Crystal & Symmetry & System & Theory & Remark & Computed Eg^dir [eV] & measured \\
\hline
Mg3Zn4O7 & R3m & (11-20) plane strained biaxially by +1% & DFT (PBE) & - & 1.070 & - \\
ordered In0.2Ga0.4Al0.4N & R3m & (11-20) plane strained biaxially by -2.4% & rSCAN & - & 1.435 & - \\
W3MoSe8 & Pmm2 & +3.6% uniaxial strain along [010], other dimensions held & HSE06@PBE & - & 1.546 & - \\
In4Al2B2Sb3As5 & C2 & - & SCAN & doubtful: the gap is so narrow that the bands may be crossed or inverted & 0.050 & - \\
ScAl3O6 & R3 & - & GW (G₀W₀@PBE) & - & 7.959 & - \\
ZnIn2Se4 & Aem2 & (001) plane strained biaxially by +2.4% & HSE06@PBE & - & 1.687 & unstrained ZnIn2Se4 (alloy, I-42m): smallest direct gap 1.82 eV \\
SiP & - & sheet & HSE06@PBE & - & 2.615 & - \\
Ti2Si3C5 & P3m1 & at 5 GPa & DFT (PBEsol) & - & 1.165 & - \\
Li2ClF & P4/mmm & [100] axis strained uniaxially by +1.5% & HSE06@PBE & - & 7.911 & - \\
GeBi4Te7 & P-3m1 & - & DFT (r2SCAN) & - & 0.618 & band gap 0.22 eV (0 K, intrinsic conductivity against temperature) \\
ordered Hf0.25Zr0.75O2 & P-4m2 & (001) plane strained biaxially by +3% & HSE06@PBE & - & 5.638 & - \\
Ge2COS & Cc & (001) plane strained biaxially by +0.75% & DFT (PBE) & - & 1.581 & - \\
BiSbO4 & Cmmm & [001] axis strained uniaxially by +1.6% & DFT (LDA) & - & 1.674 & - \\
ordered In0.5Ga0.5As & R3m & using the InGaP2 cell parameters & DFT (PBE) & doubtful: the gap is so narrow that the bands may be crossed or inverted & 0.093 & unstrained In0.5Ga0.5As (alloy, F-43m): band gap 0.81 eV \\
CdSnO2 & P4mm & at 1 GPa & HSE06@PBE & - & 1.529 & - \\
Cs4PbSnSe6 & Cm & (001) biaxial strain, ε∥ = +3%, ε⊥ = 0 & DFT (LDA) & - & 0.844 & - \\